{"formula": "Li4OBr2", "sg": "I4/mmm, tetragonal", "case": "+0.75% axial strain in the [110] direction", "xc": "LAK", "calculated electronic band gap [eV]": 5.5}
{"formula": "ScCo4Zn", "sg": "F-43m, cubic", "xc": "HSE", "calculated electronic band gap [eV]": 0.0}
{"formula": "CaTe", "sg": "P63/mmc", "case": "+1.5% uniaxial strain along [1-100]", "xc": "DFT-LDA", "calculated electronic band gap [eV]": 1.3, "measured": "unstrained CaTe (Fm-3m): optical gap 4.1 eV"}
{"formula": "La3Sb2Te", "sg": "P-3m1, trigonal", "case": "in the unit cell of Y3Sb2Te", "xc": "r²SCAN+SOC", "calculated electronic band gap [eV]": 0.0}
{"formula": "w-BN", "case": "(11-20) biaxial strain, ε = +0.5%", "xc": "HSE", "calculated electronic band gap [eV]": 6.6, "measured": "unstrained BN (hexagonal, P63/mmc): band gap 6.4 eV (approximate)"}
{"formula": "zinc-blende BAs", "case": "shear strain of +1.12% between the [110] and [001] directions", "xc": "HSE", "calculated electronic band gap [eV]": 1.8, "measured": "unstrained BAs (cubic (zinc blende), F-43m): band gap 1.82 eV (single crystal, 300 K, UV-visible absorption)"}
{"formula": "Cs2CdGeCl6", "sg": "Fm-3m, cubic", "xc": "mBJ", "calculated electronic band gap [eV]": 2.9}
{"formula": "TaCu", "sg": "P4/mmm, tetragonal", "xc": "HSE", "calculated electronic band gap [eV]": 0.0}
{"formula": "Ti4IrAu", "sg": "P4/mmm, tetragonal", "xc": "LDA (VWN)", "calculated electronic band gap [eV]": 0.0}
{"formula": "TaMnCoGa", "sg": "F-43m", "xc": "HSE", "remark": "doubtful", "calculated electronic band gap [eV]": 1.1}
{"formula": "Mg2CuN2", "sg": "C2/m, monoclinic", "xc": "HSE", "calculated electronic band gap [eV]": 1.3}
{"formula": "Pb2SnSTe2", "sg": "P3m1, trigonal", "case": "(0001) biaxial strain, ε = -1.6%", "xc": "DFT-LDA", "calculated electronic band gap [eV]": 0.0}
{"formula": "ordered In0.125Ga0.875Se0.75S0.25", "sg": "P3m1, trigonal", "case": "1.5 GPa", "xc": "DD-r²SCANH", "calculated electronic band gap [eV]": 2.0}
{"formula": "MgPb2Se3", "sg": "P-3m1, trigonal", "xc": "HISS+SOC", "calculated electronic band gap [eV]": 0.6}
{"formula": "VCu2Pd", "sg": "I4/mmm, tetragonal", "xc": "r²SCAN+SOC", "calculated electronic band gap [eV]": 0.0}
{"formula": "Ag2CuAl3", "sg": "Cmmm", "case": "on the lattice of Ru2CuAl3", "xc": "mBEEF", "calculated electronic band gap [eV]": 0.0}
{"formula": "ordered Zn0.5Cd0.5Se", "sg": "P3m1, trigonal", "case": "superlattice period 4 + 4", "xc": "optB88-vdW", "calculated electronic band gap [eV]": 0.6, "measured": "Zn0.5Cd0.5Se (alloy, F-43m): band gap 2.1 eV (experimental value quoted from Adachi's 2009 compilation)"}
{"formula": "Sc5InN6", "sg": "P2/m, monoclinic", "xc": "r²SCAN+D3(BJ)", "calculated electronic band gap [eV]": 0.9}
{"formula": "CsK2TeH", "sg": "P4/mmm, tetragonal", "xc": "HSE", "calculated electronic band gap [eV]": 3.0}
{"formula": "2Ha-TaSe2", "case": "+0.8% axial strain in the [1-100] direction", "xc": "HSE06+D3(BJ)", "calculated electronic band gap [eV]": 0.0, "measured": "unstrained TaSe2 (2H, P63/mmc): band gap 0 eV (a metal, no gap)"}
{"formula": "MgLaPtAu", "sg": "R3m, rhombohedral", "xc": "WC", "calculated electronic band gap [eV]": 0.0}
{"formula": "TiIrCoAl", "sg": "F-43m, cubic", "case": "8 GPa", "xc": "HSE", "calculated electronic band gap [eV]": 0.0}
{"formula": "ordered RbLiTe0.5Se0.5", "sg": "Imma, orthorhombic", "case": "+2% axial strain in the [001] direction", "xc": "r²SCAN", "calculated electronic band gap [eV]": 2.7}
{"formula": "Ga7P4As3", "sg": "R3m", "xc": "mBEEF", "calculated electronic band gap [eV]": 1.6}
{"formula": "InAl2P2As", "sg": "P3m1, trigonal", "xc": "ωB97X", "calculated electronic band gap [eV]": 6.5}
{"formula": "3R-MoSe2", "xc": "HSE06+D3(BJ)", "calculated electronic band gap [eV]": 1.4, "measured": "MoSe2 (R3m): optical gap 1.54 eV (nanostructure, 1 layer, photoluminescence)"}
{"formula": "Pb2F2ClBr", "sg": "P4mm, tetragonal", "xc": "HSE", "calculated electronic band gap [eV]": 4.1}
{"formula": "MgMnTeO6", "sg": "P312, trigonal", "xc": "mBEEF", "remark": "not the ground state", "calculated electronic band gap [eV]": 2.2}
{"formula": "Sc3Ti3W2Zn4", "sg": "I4/mmm", "xc": "HSE", "calculated electronic band gap [eV]": 0.0}
{"formula": "PbCd4Se5", "sg": "Imm2, orthorhombic", "xc": "HSE", "calculated electronic band gap [eV]": 1.9}
{"formula": "InSb", "sg": "I41/amd", "xc": "SOGGA", "calculated electronic band gap [eV]": 0.0, "measured": "InSb (F-43m): band gap 0.16 eV"}
{"formula": "Ti2AgAl3", "sg": "Cmmm", "case": "-1.5% biaxial strain in the (010) plane", "xc": "HSE", "calculated electronic band gap [eV]": 0.0}